First-principles data

ilmenite-type MgSnO3 (R-3) / r²SCAN / hole effective mass (harmonic mean over directions): 1.807 mₑ
Ca2MoWO8 (I-4) / GGA-PBEsol (remark: doubtful) / average electron effective mass: 3.94 mₑ
ordered Ga0.25Al0.75As (P3m1) / mBJ / hole effective mass (harmonic mean over directions): 0.305 mₑ
CdSnS2 (R3m), on the lattice of CdZnS2 / PET-MAD-S 1.6 (machine-learned potential) / lowest q = 0 optical phonon frequency ν_opt (minus sign if imaginary): 20.18 1/cm
tiemannite (HgSe) / GGA-PBE / volume: 30.6 Å³/atom; vs experiment: volume = 27.98 Å³/atom (diffraction)
Cu2ScGaO4 (R-3m), 2 + 2 superlattice / MACE-MPA-0 (machine-learned potential) / ΔE_f: -1.97 eV per atom
antifluorite Na2S (Fm-3m), at 6 GPa / LDA / calculated direct gap E_g,dir: 2.807 eV
antifluorite Li2Se, at 2 GPa / WC / hole effective mass (harmonic mean over directions): 0.549 mₑ
tetragonal PbTiO3, +2% biaxial strain in the (001) plane, other dimensions held / r²SCAN / hole effective mass (harmonic mean over directions): 0.566 mₑ / ΔE vs. the undeformed cell: 9.882 meV/atom / direction-averaged in-plane stress σ_ip (positive for tension): 6.197 GPa
B2PSb (P-4m2) / GW (G0W0 from PBEsol) / calculated direct gap E_g,dir: 1.159 eV
KTaO3 (Pm-3m), at 6 GPa / AM05 / calculated band-gap energy: 2.05 eV; vs experiment: KTaO3 (Pm-3m): band gap = 3.6 eV (n-type)
cubic BAs, +3% uniaxial strain along [111] / GFN1-xTB (tight binding) / volume: 13.4 Å³/atom; vs experiment: unstrained BAs (F-43m): volume = 13.63 Å³/atom (diffraction)